Fe$_{7}$RhSi$_{4}$V$_{4}$ in P$\bar{4}$3m / LDA / theoretical band gap E$_{g}$ 0.0 eV
CaCoRuGe2 in C2 / vdW-DF3-opt2 / theoretical band gap E$_{g}$ 0.0 eV
SrTiO$_{3}$ (strontium titanate) in Amm2 / r2SCAN / theoretical band gap E$_{g}$ 2.5 eV [lab value: SrTiO3 (Pm-3m): band gap = 3.2 eV (powder, photoelectrochemical photocurrent spectrum)]
Li3N in P6/mmm, -2.4% biaxial strain in the (0001) plane / PBE0 / theoretical band gap E$_{g}$ 2.7 eV [lab value: unstrained Li3N (P6/mmm): band gap = 2.2 eV (300 K)]
C$_{28}$H$_{16}$N$_{2}$ in C2/c, strained +1.2% in shear between [010] and [001] / HSE06+D3(BJ) / theoretical band gap E$_{g}$ 2.2 eV
CrF$_{6}$W in R$\bar{3}$ / r2SCAN (remark: doubtful: a missing or small moment may come from starting with too little spin, or none) / theoretical band gap E$_{g}$ 0.4 eV
In$_{2}$La$_{2}$S$_{5}$Se in Cm, constrained to the Y$_{2}$In$_{2}$SeS$_{5}$ lattice / HSE06+D3 / theoretical band gap E$_{g}$ 1.7 eV
Hf9Ni11 in I4/m, at 2 GPa / r2SCAN+SOC / theoretical band gap E$_{g}$ 0.0 eV